Computed values

Crystal  Space group  Case  Method  Remark  Result  measured
Pt3Se4Te2(010)  C2/m, no. 12  5.8 Å slab  r2SCAN+rVV10  doubtful: it includes the strain energy of another functional's geometry  specific surface energy 1.05 J/m²  -
HfZrSSe3  P3m1  As substituting for Se (site 1 of 3), 1 in 12  HSE06 hybrid DFT  -  calculated ε(lowest unoccupied) − ε(highest occupied) 0.000 eV  -
C2Li4N3P  Amm2, no. 38  -  DFT-LDA  -  CBM effective mass 0.68 m₀  -
CoNiSi2(110)  Pmm2, no. 25  6.5 Å slab  DFT (PBEsol)  -  vacuum work function 4.91 eV  -
Cd2S3Zn  Imm2, no. 44  neutral Cd on the Zn site (CdZn), relative to the pure elements, supercell of 30 atoms  PET-OMat-S (machine-learned potential)  -  energy of formation 0.35 eV  -
Al4As3P  P-43m, no. 215  -  r2SCAN meta-GGA  -  harmonic average of the effective mass of holes over crystal directions 0.287 m₀; Voigt–Reuss–Hill shear modulus 46.35 GPa; Hill-averaged Young's modulus 116.5 GPa; highest Gamma-point phonon wavenumber of the calculated cell 400.8 1/cm; energy relative to the composition-weighted average of AlP and AlAs in their F-43m forms 5.058 meV atom⁻¹; isotropic Poisson ratio (VRH) 0.257  -
Co4HfSi4Zr  P4/mmm, no. 123  -  SCAN  -  D(E) averaged from about 0.4 eV below to about 0.4 eV above E_F 0.461 states/eV per atom  -
Ba2GeSSe2Te  Pm, no. 6  -  r2SCAN meta-GGA  -  heat of formation -1.53 eV atom⁻¹  -
luzonite-type Ga3InP4  -  -  GFN1-xTB (tight binding)  -  K_0 72 GPa  -
HfSTe  -  neutral S on the Te site (STe) in a sheet, supercell of 36 atoms at an in-plane biaxial strain of +2%, chemical potentials of the pure elements  DFT (PBEsol)  doubtful: it includes the strain energy of another functional's geometry  energy of formation -1.20 eV  -
BaCaCl2F2  Imma, no. 74  -  PET-MAD-S 1.6 (machine-learned potential)  -  highest Gamma-point phonon wavenumber of the calculated cell 339.3 1/cm  -
CLiNaO3  C2/m, no. 12  -  r2SCAN meta-GGA  doubtful: it includes the strain energy of another functional's geometry  energy relative to the composition-weighted average of Na2CO3 and Li2CO3 in their C2/m forms 57.66 meV atom⁻¹  -
Te-I(10-11)  -  5.3 Å slab  PBE+D3(BJ)  doubtful: it includes the strain energy of another functional's geometry  specific surface energy 0.83 J/m²  -
AgW  Pm-3m, no. 221  -  SevenNet-0 (machine-learned potential)  -  alloy formation energy referenced to the Im-3m phases of tungsten and silver 1114 meV atom⁻¹  -
AlLi4O6Ta(010)  Amm2, no. 38  15.5 Å slab  HSE06@PBE  -  calculated direct gap E_g,dir 5.459 eV  -
zinc-blende AlN(110)  -  9.3 Å slab  HSE06 hybrid DFT  -  electron affinity 2.51 eV  AlN (wurtzite, P63mc): electron affinity 1.9 eV (298 K)
AlAs2Ga3PSb  Pm, no. 6  -  DFT (PBEsol)  -  volume per atom 23.4 Å³/atom  -
Ag4SSe  Amm2, no. 38  Sb on the S site (SbS), substitution level 1/4  PBE+D3(BJ)  doubtful  total magnetization of the cell 0.086 μB; largest on-site spin moment 0.028 μB  -
NiTi  -  (010)-oriented film, ~10 Å thick, outermost Ni replaced by Co  DFT (PBEsol)  -  mean NN distance 2.404 Å; thickness excluding van der Waals radii 7.783 Å; substituent–host NN distance in the slab 2.327 Å  -
CSi  I-4m2, no. 119  B on the C site (BC), biaxial ε_∥ = +0.5% on (001), 12.5% B  DFT (PBE)  -  cell parameter a 3.112 Å; unit-cell edge length c 4.455 Å; average bond length at the dopant site (4 nearest neighbors) 1.946 Å; relative change in mean atomic volume 1.794 %  -
hexagonal SeZn(10-10)  -  13.8 Å slab  HSE06@PBE  -  ionization potential 6.31 eV  SeZn (phase not stated): ionisation energy 6.82 eV (photothreshold)
A15 Mo3Si  Pm-3n, no. 223  neutral Si vacancy (VSi), 32 atoms/cell  DFT (PBE)  -  average nearest-neighbor outward relaxation at the defect site -0.028 Å; maximum host-atom displacement Δr_max 0.029 Å  -
Ni4TiW  C2/m, no. 12  -  DFT (PBE)  -  calculated E_gap 0.00 eV  -
Sb4Se3Te3  C2/m  (010) surface, 8.3 Å film  r2SCAN meta-GGA  -  ionization potential 5.05 eV  -
rock-salt NY  -  neutral Y vacancy (VY), 32 atoms/cell  DFT-LDA  doubtful  total magnetization of the cell 0.902 μB  -
AlN2Sc(110)  P4/mmm, no. 123  8.6 Å slab  DFT-LDA  -  ionization potential 3.94 eV  -
InN2Sc(110)  P4/mmm, no. 123  4.5 Å slab  DFT (PBE)  doubtful: the gap is so narrow that the bands may be crossed or inverted  calculated E_gap 0.07 eV  -
Ba2MnSb4Ti(100)  I-4m2, no. 119  11.1 Å slab  DFT (PBEsol)  doubtful  total magnetic moment per atom 0.47 μB per atom  -
W2Se3Te  P3m1  Mo substituting for W (next to 6 Se), 1 in 8  r2SCAN+rVV10  -  calculated largest spacing between adjacent energy levels near the Fermi level 0.929 eV; calculated ε(lowest unoccupied) − ε(highest occupied) 0.929 eV  -
Cd8HgS2Se10Zn3  P1, no. 1  Sb on the Se site (SbSe) (site 4 of 10), substitution level 1/10  DFT (PBE)  doubtful  total magnetization of the cell 0.223 μB; largest on-site spin moment 0.041 μB  -
β-AgMgSb  -  -  DFT (PBE)  -  volume per atom 22.8 Å³/atom  AgMgSb (I-4c2): volume 22.27 Å³/atom (diffraction)
AlSi2Y2(100)  Immm, no. 71  6.1 Å slab  PET-OMAD-S (machine-learned potential)  -  specific surface energy 1.45 J/m²  -